DFT results

| formula | symmetry | case | measured | theory | remark | result |
|---|---|---|---|---|---|---|
| ScInF₆ | Fm3̄m | - | - | r2SCAN meta-GGA | - | formation energy -3.53 eV/atom |
| SnPb3 | P-4m2 | - | - | HSE06 hybrid DFT | - | volume 40.1 Å³/atom |
| PbSnSeTe | C2/m | - | - | DFT-LDA | - | volume 28.7 Å³/atom |
| TiO2 | Pnma | - | TiO2 (phase not stated): band gap 3.2 eV (bulk) | HSE06 hybrid DFT | - | calculated band gap 4.07 eV |
| chalcopyrite AgInSe2 | I-42d | -1.5% uniaxial strain along [110] | unstrained AgInSe2 (chalcopyrite, I-42d): band gap 1.24 eV (300 K) | HSE06 hybrid DFT | - | calculated smallest direct gap 0.968 eV; energy relative to the unstrained cell 0.869 meV/atom; uniaxial stress, positive in tension -0.651 GPa |
| Ba₂LaNbO₆ | R3̄ | - | Ba2LaNbO6 (C2/m): volume 16.10 Å³/atom (diffraction) | DFT (PBEsol) | - | volume 15.8 Å³/atom |
| LuSc2AlO6 | R3 | - | - | mBEEF | doubtful: the cell isn't fully relaxed | hole mass (harmonic mean over directions) 2.018 m_e; energy of mixing from LuSc3O6 and LuAl3O6 in the R3 structure 41.59 meV/atom |
| InAl2P3 | I-4m2 | - | - | MACE-MPA-0 (machine-learned potential) | without LO-TO splitting | highest zone-center phonon frequency 427 cm-1 |
| Ca2Mg3Zn | R-3m | - | - | r2SCAN meta-GGA | - | resistivity from phonons at 300 K (in the basal plane) 14.85 μΩ cm; resistivity from phonons at 300 K (along c) 13.57 μΩ cm; electron-phonon coupling constant λ 0.400; electrons' mean free path at 300 K 9.661 nm |
| Cs₂PbBr₄ | C2/m | biaxial ε_∥ = +2%, (010) plane | - | r²SCAN+rVV10 | - | volume 39.6 Å³/atom |
| Be₂C₃ | Pnnm | under uniaxial strain of +3.6% in the [010] direction, other dimensions fixed | - | r2SCAN meta-GGA | without LO-TO splitting | highest zone-center phonon frequency 1847 cm-1 |
| Ta₂VMoC₄ | R3m | - | - | DFT (PBEsol) | - | elastic constant C33 557.1 GPa; elastic constant C44 233.2 GPa; Poisson's ratio (Hill average) 0.246; longitudinal speed of sound in a polycrystal 7.344 km/s; transverse speed of sound in a polycrystal 4.264 km/s; elastic Debye temperature 649.0 K |
| In2Al3Sb5 | I-4m2 | - | - | DFT-LDA | - | hole mass (harmonic mean over directions) 0.108 m_e |
| ordered NaHgTe₀.₇₅Se₀.₂₅ | Cm | - | - | HSE06 hybrid DFT | doubtful: it includes the strain energy of another functional's geometry | energy of mixing from NaHgSe and NaHgTe in the C2/m structure 2.144 meV/atom |
| tetragonal potassium niobium oxide | - | -1.5% [001] uniaxial strain | - | DFT-LDA | doubtful | lowest optical phonon at the zone centre (negative if imaginary) -156.4 cm⁻¹ |
| chalcopyrite-type CuPN₂ | - | -3.6% [001] uniaxial strain | - | DFT-LDA | - | calculated band gap 1.73 eV |
| Ba₂LaTaO₆ | C2/m | - | - | WC | doubtful: it includes the strain energy of another functional's geometry | formation energy -3.15 eV/atom |
| MgLiVO₄ | Cmcm | under 2.5 GPa pressure | - | HSE06+BSE | - | binding energy of the lowest direct exciton 2.026 eV; energy of the lowest bright exciton 3.502 eV; refractive index at 589 nm with excitons 1.981 |
| ordered Mo₀.₅W₀.₅Si₂ | Cmmm | at the lattice parameters of MoWGe₄ | - | DFT-LDA | - | density of states within about 0.2 eV of the Fermi level 0.129 states/eV per atom |
| Ti₂Ge | I4/mmm | - | - | r2SCAN meta-GGA | - | phonon-limited resistivity at 300 K 48.1 μΩ cm |
| Y2Si3Al3 | Pmmm | - | - | r2SCAN meta-GGA | - | density of states within about 0.2 eV of the Fermi level 0.379 states/eV per atom |
| KBiS2 | P-3m1 | - | KBiS2 (R-3m): volume 27.18 Å³/atom (293 K, diffraction) | PET-OMAD-S+D3(BJ) (machine-learned potential) | - | volume 25.6 Å³/atom |
| MgPb₃S₄ | P3m1 | - | - | GLLB-SC | - | mean electron effective mass 0.59 m_e |
| orthorhombic Ag₃Sn | - | -1.5% [010] uniaxial strain | - | HSE06 hybrid DFT | doubtful | density of states within about 0.2 eV of the Fermi level 0.218 states/eV per atom |